DFT results

We ran DFT (PBEsol) on tetragonal V$_{3}$Ag$_{2}$ (space group I4/mmm) and found that its density of states within about 0.2 eV of the Fermi level is 0.786 states/eV per atom, its shear modulus (Hill average) is 51.85 GPa, its Young's modulus (Hill average) is 139.9 GPa, its elastic constant C11 is 247.2 GPa, its elastic constant C12 is 109.2 GPa and its elastic constant C13 is 133.7 GPa. When BeAg2SnS4 (space group I-42m, no. 121) is calculated with PET-MAD-S 1.6 (machine-learned potential), the volume is 21 Å³ per atom. We ran rSCAN on ScZr2Au3Al3 (space group Amm2) (-1% biaxial strain in the (001) plane) and found that its density of states within about 0.2 eV of the Fermi level is 0.357 states/eV per atom. When orthorhombic HfFeNiSi$_{2}$ (space group Cccm) is calculated with SevenNet-l3i5 (machine-learned potential), the shear modulus (Hill average) is 59.78 GPa, the Young's modulus (Hill average) is 162.4 GPa, the Poisson's ratio (Hill average) is 0.359, the longitudinal speed of sound in a polycrystal is 5.652 km/s, the transverse speed of sound in a polycrystal is 2.652 km/s and the elastic Debye temperature is 372.0 K. We ran WC on tetragonal SrRuFeP$_{2}$ (space group I$\bar{4}$m2) and found that its density of states within about 0.2 eV of the Fermi level is 0.441 states/eV per atom. We ran AFQMC on tetragonal carbon dioxide (CO$_{2}$) (space group P4$_{2}$/mnm) and found that its cohesive energy is 5.695 eV/atom. We ran vdW-DF-C09 on Mg6MnO8 (space group Fm-3m) (remark: doubtful: it includes the strain energy of another functional's geometry) and found that its formation energy is -2.8 eV per atom. When MoB (space group I41/amd) (+1% uniaxial strain along [001]) is calculated with r2SCAN+rVV10+SOC, the density of states within about 0.2 eV of the Fermi level is 0.316 states/eV per atom. We ran HSE06 hybrid DFT on hexagonal Sc$_{7}$P$_{3}$ (space group P6$_{3}$mc) and found that its calculated band gap is 0.0 eV. We ran DFT (PBEsol) on Ce2Ru2Al2C (space group C2/m) (-1.5% uniaxial strain along [100]) and found that its longest distance from Al to its first shell of neighbours is 2.722 Å and its mean transverse strain is 0.458 %. We ran DFT (PBEsol) on monoclinic hexaindium heptasulfide (In$_{6}$S$_{7}$) (space group P2$_{1}$/m) (+1.5% biaxial strain parallel to (001), zero out-of-plane strain) and found that its energy relative to the unstrained cell is 3.368 meV/atom and its mean in-plane stress, positive in tension is 1.618 GPa. Measurements on MnAl6 (Cmcm) find a band gap of 0 eV (metallic, no gap). When orthorhombic MnAl$_{6}$ (space group Cmcm) is calculated with HISS, the calculated band gap is 0.0 eV. We ran PET-OMat-S (machine-learned potential) on orthorhombic Mg$_{2}$HgS$_{2}$Te (space group Cmc2$_{1}$) (remark: without LO-TO splitting) and found that its highest zone-center phonon frequency is 331 cm⁻¹. We ran HSE06 hybrid DFT on zircon-type lanthanum vanadate (+2% [100] uniaxial strain) and found that its calculated smallest direct gap is 4.591 eV. We ran r2SCAN meta-GGA on orthorhombic RbHg$_{2}$GaTe$_{4}$ (space group I222) and found that its formation energy is -0.5 eV per atom. We ran HSE06 hybrid DFT on Ba5AuZn4 (space group P4/mmm) and found that its calculated band gap is 0.0 eV. When LaSc2Si4 (space group Immm) (-0.5% biaxial strain in the (001) plane) is calculated with MACE-MPA-0 (machine-learned potential), the energy relative to the unstrained cell is 0.590 meV/atom and the mean in-plane stress, positive in tension is -0.977 GPa. Measurements on PtTe2 (layered 1T, P-3m1) find a band gap of 0.5 eV (monolayer, scanning tunneling spectroscopy). When 1T-platinum ditelluride is calculated with revTPSS, the calculated band gap is 0.0 eV. When monoclinic Sr$_{4}$CrFeO$_{6}$ (space group C2/m) (+1.6% [001] uniaxial strain) is calculated with DFT-LDA, the largest spin moment on one atom is 3.312 μB. We ran vdW-DF-cx on tetragonal Mn$_{2}$NiZn$_{3}$ (space group P4/mmm) and found that its net magnetic moment is 0.9 μB per atom. We ran SevenNet-0 (machine-learned potential) on orthorhombic Pd$_{6}$FeAl$_{2}$ (space group Fmmm) (remark: doubtful: it relaxed to a cell whose proportions differ from the given one's by over 8%) and found that its bulk modulus is 145 GPa. When monoclinic Zn$_{2}$Hg$_{2}$SeTe$_{3}$ (space group Cm) is calculated with r2SCAN meta-GGA, the lattice constant a is 7.649 Å, the lattice constant b is 4.415 Å, the lattice constant c is 14.65 Å, the density is 6.774 g/cm³, the mean distance to the nearest neighbour is 2.629 Å and the β of the conventional cell is 100.0 °. We ran SevenNet-l3i5 (machine-learned potential) on rhombohedral FeNiF$_{6}$ (space group R$\bar{3}$) and found that its elastic constant C44 is 42.10 GPa, its Poisson's ratio (Hill average) is 0.089, its longitudinal speed of sound in a polycrystal is 4.100 km/s, its transverse speed of sound in a polycrystal is 2.754 km/s and its elastic Debye temperature is 383.4 K. As measured, unstrained Ti2N (P42/mnm) has a volume of 12.37 Å³/atom (diffraction). We ran OFR2 on anti-rutile dititanium nitride (-4.5% [001] uniaxial strain) and found that its volume is 12 Å³ per atom. We ran r2SCAN meta-GGA on BeHgPbSe4 (space group Ama2) and found that its formation energy is -0.3 eV per atom. When monoclinic C$_{3}$H$_{6}$Se (space group P2$_{1}$/c) is calculated with r2SCAN+D3(BJ), the mean distance from the Se site to its first shell of neighbours is 1.957 Å. We ran vdW-DF-C09 on NbMn8Co3 (space group P3m1) (remark: doubtful: it includes the strain energy of another functional's geometry) and found that its formation energy is 0.0 eV per atom. When Cs6AgAuSe2 (space group P-6m2) is calculated with DFT (PBEsol), the formation energy is -0.5 eV per atom. We ran vdW-DF-cx on tetragonal KRuF$_{2}$Cl$_{2}$ (space group P4/mmm) and found that its density of states within about 0.2 eV of the Fermi level is 0.557 states/eV per atom, its spin polarisation near the Fermi level is -64.90 % and its largest spin moment on one atom is 0.822 μB. When layered perovskite strontium pyroniobate (space group Cmc2$_{1}$) (biaxially strained by -3% in the (001) plane) is calculated with r2SCAN meta-GGA, the longest distance from O to its first shell of neighbours is 2.465 Å and the strain normal to the (001) plane is 3.331 %. When monoclinic C$_{6}$H$_{4}$BCl$_{3}$N$_{2}$Te (space group C2/m) (using the C$_{6}$H$_{4}$BCl$_{3}$N$_{2}$Se cell parameters) is calculated with HSE06+D3(BJ), the calculated smallest direct gap is 2.098 eV and the hole mass (harmonic mean over directions) is 1.145 m_e. When rhodochrosite (manganese carbonate) (space group R$\bar{3}$c) (+2% [0001] uniaxial strain) is calculated with r2SCAN meta-GGA, the mean transverse strain is -0.476 %.